DFT results

formula & space group & system & functional & calculated minimum direct band gap [eV] & measured \\
\hline
As₄Ca₃Cu₂Mg₂ & P3̄m1, #164 & cell parameters taken from Sr₃Mg₂Cu₂As₄ & PBEsol & 0.198 & - \\
ordered Ge₀.₂₅Si₀.₇₅ & Cmcm, #63 & -1.5% isotropic strain within the (001) plane & GW (G0W0@HSE06) & 1.021 & - \\
Ga₃In₂P₃Se₃ & Pmm2, #25 & cell parameters taken from In₂Ga₃P₃S₃ & HSE06 & 1.505 & - \\
ordered In₀.₇₅Ga₀.₂₅P₀.₅As₀.₅ & Amm2, #38 & +3.38% shear deformation between [100] and [010] & RS-DDH & 0.562 & - \\
BeMg3S2Te2 & R3m & - & AK13 & 3.617 & - \\
α-cristobalite germanium oxide & P4₁2₁2, #92 & +3% (110) biaxial strain, out-of-plane dimension fixed & r²SCAN & 4.183 & unstrained GeO2 (rutile, P42/mnm): band gap 4.68 eV (10 K, optical absorption) \\
Ba₂BrLiO₂ & R3̄m, #166 & cell parameters taken from Sr₂LiO₂Br & HSE06 & 5.386 & - \\
ordered Mg₀.₂₅Cd₀.₅Zn₀.₂₅O & R3m, #160 & +1.8% shear deformation between [0001] and [112̄0] & TM & 0.157 & - \\